φ-AgIn₂, Nb-on-In substitution (Nb_In), 1 out of 16 by DFT-PBEsol => substitutional energy 1.66 eV
CaGa₂Ni in Cmcm by optPBE-vdW (remark: doubtful: it includes the strain energy of another functional's geometry) => formation energy from the elements -0.51 eV/atom
C₃HfZr₂ in P-3m1, (10-10) surface, 8.5 Å thick layer by DFT (r2SCAN) => density of states N(E) averaged over approximately EF ± 0.2 eV 0.533 states/eV per atom
Ir₂MgTa in P4/mmm, (110) surface, 8.5 Å thick layer by DFT (r2SCAN) => theoretical bandgap energy 0.00 eV
AgCu₂In₂Ni in P3m1, Cd-on-Ag substitution (Cd_Ag), 1 out of 6 by MACE-MPA-0 (machine-learned potential) => substitutional energy 0.09 eV
LaPdZnGe2 in I-4m2, (100) surface, 4.2 Å film by MS-PBEl => density of states N(E) averaged over approximately EF ± 0.2 eV 0.331 states/eV per atom
K2NiF4-type Ca₂O₄Si in I4/mmm, (100) surface, 7.1 Å thick layer by HSEsol => E_vac − E_VBM 5.01 eV
Al₂C₃Mo₂Ti₃ in R3m by DFT (r2SCAN) => cell length a 3.037 Å, c 48.05 Å
Co₆PdPtTi₈ in P2/m by DFT-PBEsol (remark: doubtful) => net spin moment 0.15 μB per atom
As₈Pd₃Rh in R-3, (0001) surface, 6.9 Å thick layer by DFT (LDA) (remark: doubtful: it includes the strain energy of another functional's geometry) => surface energy σ 1.49 J m⁻²
Ge₂HfO₈Ti in Imm2, neutral O vacancy (V_O) (site 2 of 4), 24-atom supercell, referenced to the pure elements by r2SCAN+D3(BJ)-ATM (remark: doubtful: it includes the strain energy of another functional's geometry) => formation enthalpy 4.72 eV
Hf₅MnSb₂ in I4/mcm, (101) surface, 7.3 Å thick layer by DFT-PBEsol => vacuum work function 3.71 eV
Cu₂Ni in P-3m1, (0001) surface, 12.2 Å thick layer by PBEsol+DMFT => theoretical bandgap energy 0.00 eV
La2Sc2Bi2P in I4/mmm by PET-MAD-S 1.6 (machine-learned potential) => formation energy from the elements -1.19 eV/atom
IrO₆RuSr in P312 by r2SCAN+D3(BJ) (remark: doubtful) => largest atomic spin magnetic moment 1.428 μ_B
Ti10Si7 in P-31m, As substituting for Si (12-fold site), 1 in 14 by DFT (r2SCAN) => substitutional energy -0.69 eV
Co₄IrPt in P-3m1 by DFT-PBEsol => formation energy from the elements 0.05 eV/atom
CuMgPd₂ in I4/mmm by BEEF-vdW => density of states N(E) averaged over approximately EF ± 0.4 eV 0.236 states/eV per atom
MgPb₃SeTe₃ in P1 by DFT-PBEsol => V/N 30.2 Å³ per atom
hexagonal Gd₂O₃, Ce-on-Gd substitution (Ce_Gd), 1 out of 12 by DFT (r2SCAN) (remark: doubtful: it includes the strain energy of another functional's geometry) => substitutional energy 0.21 eV
BaBr₂HgO₂Pb in Cm, Li-on-Hg substitution (Li_Hg), 1 out of 4 by DFT-PBEsol (remark: doubtful: the moment doesn't fit the electron count, so bands are partly filled on this k-mesh) => total spin moment ms of the cell 0.786 μ_B, largest atomic spin magnetic moment 0.123 μ_B
TeO3 in R-3c, Ga substituting for Te, 1 in 8 by hybrid DFT (HSE06) => theoretical widest gap in the density of states around EF 1.464 eV, theoretical occupied-unoccupied gap 0.000 eV, total spin moment ms of the cell 3 μ_B, largest atomic spin magnetic moment 0.439 μ_B [expt.: undoped TeO3 (R-3c): optical gap 3.1 eV (at an unstated temperature, by diffuse reflectance)]
CCo₄N in Fdd2 by DFT (r2SCAN) => ρ_calc 8.091 g/cm³, mean distance to the closest neighbouring atom 1.872 Å, cell length a 8.554 Å, cell length b 8.870 Å, c 5.664 Å, mean N–neighbor distance (6 nearest neighbors) 1.872 Å
GeO₄Zr in P4/nbm by SevenNet-l3i5 (machine-learned potential) => shear modulus (VRH average) 71.43 GPa, Hill-averaged Young's modulus 193.9 GPa, max. Γ phonon freq. (computed cell) 747.9 cm⁻¹, VRH Poisson's ratio 0.357, longitudinal sound velocity vl (polycrystalline) 7.399 km/s, isotropic aggregate VS 3.486 km/s
NbRh3 in Pm-3m, (111) surface, 6.7 Å film by r2SCAN+SOC => vacuum work function 5.03 eV
AgCuNiSn in P2₁/m, neutral Cu vacancy (V_Cu), 32 atoms per supercell by DFT (r2SCAN) => density of states N(E) averaged over approximately EF ± 0.4 eV 0.385 states/eV per atom
Au₂Ba₈P₂S₂SeTe in Pm by PET-OMAD-S (machine-learned potential) => formation energy from the elements -1.35 eV/atom
Cu₄HfY in P4/mmm, Ag-on-Cu substitution (Ag_Cu) (10-fold site), doped with 12.5% silver by DFT-PBEsol => density of states N(E) averaged over approximately EF ± 0.4 eV 0.405 states/eV per atom
Cr₂CuTi₆V₆ in Fmmm by MACE-MPA-0 (machine-learned potential) => elastic Debye temperature θD 301.1 K
In3Ga3Al2P8 in P222, B substituting for Al, 1 in 4 by DFT (r2SCAN) => cell length a 5.562 Å, cell length b 5.597 Å, c 11.08 Å, mean distance between the dopant and its 4 nearest neighbours 2.073 Å, atomic volume change ΔΩ/Ω0 -3.177 %
AlCuMnPt, (110) slab, ~11 Å thick, outermost Al replaced by Cd by HISS => net spin moment 1.13 μB per atom
PtSi₂Y₃Zn₃ in P-62m, (10-10) surface, 11.7 Å thick layer by r2SCAN+D3(BJ)-ATM => vacuum work function 2.97 eV